Calculated properties

- Ba₂TiFeO₆ (P4/mmm, tetragonal): PET-OMat-S (machine-learned potential) softest optical mode frequency at q = 0 (negative if unstable) -195.0 cm-1
- D022 TaAl₃, 16 GPa: PBEsol V/N 14 Å3/atom [experiment: TaAl3 (I4/mmm) at ambient pressure: volume = 15.75 Å³/atom (293 K, diffraction)]
- ZrMo₂O₈, atomically thin sheet, isotropic in-plane strain of +2%: PBE (remark: doubtful) hole eff. mass (directional harmonic avg.) 5.720 m₀
- PbGeBr₆ (P312, trigonal): SevenNet-l3i5+D3(BJ) (machine-learned potential) GH 3.04 GPa, VRH-averaged elastic modulus E 8.35 GPa, c11 18.37 GPa, c12 12.44 GPa, c13 4.33 GPa, c33 21.63 GPa
- yuanjiangite (AuSn), 2 GPa: PBEsol density of states within about 0.2 eV of the Fermi energy 0.314 states/eV per atom, average Fermi velocity 11.39 10⁵ m/s, intraband plasma frequency ωp (isotropic average) 7.440 eV, free-carrier plasma energy in the ab plane 7.663 eV, ħω_p,c 6.972 eV, directionally averaged resistivity–mean free path product 10.74 10⁻¹⁶ Ω m²
- In₂AlAs₂Sb (Imm2, orthorhombic), +2.4% biaxial strain parallel to (010): PBE calculated energy band gap 0.0 eV
- Na₂GeO₃ (Cmc2₁, orthorhombic), (001) in-plane biaxial strain of +2.25%, no out-of-plane cell relaxation: r2SCAN+D3(BJ) calculated minimum direct band gap 3.821 eV
- Li₄Cl₃Br (Cmmm, orthorhombic), uniaxially strained by -1% along [100]: PBE calculated energy band gap 5.5 eV